{"formula": "MgCu2SiSe4", "sg": "Pmn21", "case": "-1.2% uniaxial strain along [010]", "xc": "LDA", "E_strain [meV atom⁻¹]": 0.733, "σ_uniaxial (tensile > 0) [GPa]": -0.843}
{"formula": "LaTiTaO₆", "sg": "P3̄1c, no. 163", "case": "(0001) plane strained biaxially by +1%", "xc": "PBEsol", "remark": "without LO-TO splitting", "ω_max(Γ) [cm⁻¹]": 734}
{"formula": "VMnAl", "sg": "I4mm, no. 107", "xc": "HISS", "remark": "without LO-TO splitting", "ω_max(Γ) [cm⁻¹]": 448}
{"formula": "FrPtF₆", "sg": "R3̄m, no. 166", "xc": "HSE06", "remark": "doubtful: the cell isn't fully relaxed", "lowest optical-branch frequency at the BZ center (negative for an imaginary mode) [cm⁻¹]": 39.64}
{"formula": "HfTeSe", "sg": "C2/m, no. 12", "case": "at 6 GPa", "xc": "LDA", "average volume per atom [Å^3/atom]": 23.1}
{"formula": "ZrGe₂N₄", "sg": "R3m, no. 160", "xc": "PET-OMAD-S+D3(BJ) (machine-learned potential)", "remark": "without LO-TO splitting", "ω_max(Γ) [cm⁻¹]": 883}
{"formula": "BiTe", "sg": "Fm-3m", "xc": "PET-OMAD-S (machine-learned potential)", "remark": "without LO-TO splitting", "ω_max(Γ) [cm⁻¹]": 108, "measured": "BiTe (P-3m1): highest zone-centre phonon 128 cm⁻¹ (film, Raman at room temperature)"}
{"formula": "AlSb₃S₂Se₄", "sg": "Cm, no. 8", "xc": "PBEsol", "lowest optical-branch frequency at the BZ center (negative for an imaginary mode) [cm⁻¹]": -30.64}
{"formula": "Sc₂Zn₃Ge", "sg": "R3̄m, no. 166", "xc": "MACE-MPA-0 (machine-learned potential)", "formation energy per atom [eV/atom]": -0.42}
{"formula": "CaY₂Pt₃", "sg": "P4/mmm, no. 123", "xc": "r2SCAN", "volumetric mass density [g/cm^3]": 10.50, "average distance from each atom to its closest neighbor [angstrom]": 2.972, "length of lattice vector a [angstrom]": 3.477, "unit-cell edge length c [angstrom]": 10.51, "average distance from the Y site to its 8 nearest neighbors [angstrom]": 2.975}
{"formula": "Pb₂SeTe", "sg": "P4/nmm, no. 129", "case": "(001) plane strained biaxially by +1.6%", "xc": "r2SCAN+rVV10", "E_strain [meV atom⁻¹]": 6.547, "average in-plane stress (tensile positive) [GPa]": 1.979}
{"formula": "SnMg₃SeTe₃", "sg": "Pmm2, no. 25", "xc": "PBEsol", "average electron effective mass [m0]": 0.46}
{"formula": "InPd₂Ga", "sg": "Cmcm, no. 63", "xc": "PBEsol", "remark": "without LO-TO splitting", "ω_max(Γ) [cm⁻¹]": 213}
{"formula": "Ca3TaN3", "sg": "Cmcm", "xc": "MACE-MPA-0 (machine-learned potential)", "average volume per atom [Å^3/atom]": 17.0}
{"formula": "V₃PdN", "sg": "Pm3̄m, no. 221", "xc": "HSE06", "bulk modulus B0 [GPa]": 260}
{"formula": "GaAl2As3", "sg": "C222", "xc": "r2SCAN", "remark": "doubtful", "average electron effective mass [m0]": 0.19}
{"formula": "Cs₂SrCdCl₆", "sg": "Fm3̄m, no. 225", "xc": "optB88-vdW", "formation energy per atom [eV/atom]": -2.19}
{"formula": "CdHgSTe", "sg": "R3m, no. 160", "xc": "Stillinger-Weber (force field)", "bulk modulus B0 [GPa]": 49}
{"formula": "Zr₂Si", "sg": "I4/mcm, no. 140", "xc": "PET-OMat-S (machine-learned potential)", "remark": "without LO-TO splitting", "ω_max(Γ) [cm⁻¹]": 329}
{"formula": "Sc₂InAl₃N₆", "sg": "P3̄m1, no. 164", "xc": "r2SCAN", "average volume per atom [Å^3/atom]": 10.0}
{"formula": "AgAl4", "sg": "C2/m", "case": "on the lattice of AgZn4", "xc": "PBEsol", "EPC constant λ": 0.319, "electronic mean free path ℓ at room temperature [nm]": 18.86}
{"formula": "Cu2SiS3", "sg": "Cmc21", "case": "-2% biaxial strain in the (001) plane", "xc": "SevenNet-l3i5 (machine-learned potential)", "average volume per atom [Å^3/atom]": 17.3}
{"formula": "AgLaPt", "sg": "P4/nmm, no. 129", "xc": "MS-PBEl", "remark": "doubtful: it includes the strain energy of another functional's geometry", "formation energy per atom [eV/atom]": -0.77}
{"formula": "YPdZn2Al", "sg": "Imm2", "xc": "HSE06", "bulk modulus B0 [GPa]": 87}
{"formula": "K₂AgSbO₄", "sg": "I4̄, no. 82", "case": "(001) plane strained biaxially by +2%", "xc": "HSE06", "calculated min. direct gap [eV]": 2.567, "E_strain [meV atom⁻¹]": 2.322, "average in-plane stress (tensile positive) [GPa]": 1.077}
{"formula": "Rb₂LaScS₄", "sg": "P3̄m1, no. 164", "xc": "optB86b-vdW", "average electron effective mass [m0]": 0.80}
{"formula": "BaYTe2", "sg": "R-3m", "xc": "PBEsol", "bulk resistivity × MFP, directional mean [10⁻¹⁶ Ω m²]": 21.88, "ρλ perpendicular to the c-axis [10⁻¹⁶ Ω m²]": 20.29, "ρλ product along [001] [10⁻¹⁶ Ω m²]": 25.94, "ν (Hill average)": 0.274, "longitudinal wave speed cL in a polycrystal [km s⁻¹]": 3.723, "transverse wave speed cT in a polycrystalline solid [km s⁻¹]": 2.078}
{"formula": "Ag₂ZnPbS₄", "sg": "I4̄, no. 82", "xc": "HISS", "average volume per atom [Å^3/atom]": 23.6}
{"formula": "PdSiS3", "sg": "C2/m", "case": "-2.25% uniaxial strain along [010]", "xc": "rVV10", "lowest optical-branch frequency at the BZ center (negative for an imaginary mode) [cm⁻¹]": 53.74}
{"formula": "V₃GeS₈", "sg": "Immm, no. 71", "xc": "HSE06", "calculated band-gap energy [eV]": 0.00}
{"formula": "Zn₂GaPN₄", "sg": "I4̄, no. 82", "xc": "PET-MAD-S 1.6 (machine-learned potential)", "bulk modulus B0 [GPa]": 189}
{"formula": "CaMg₂PdPt", "sg": "Cmcm, no. 63", "xc": "r2SCAN", "remark": "doubtful", "density of states within about 0.2 eV of the Fermi energy [states/eV per atom]": 0.301}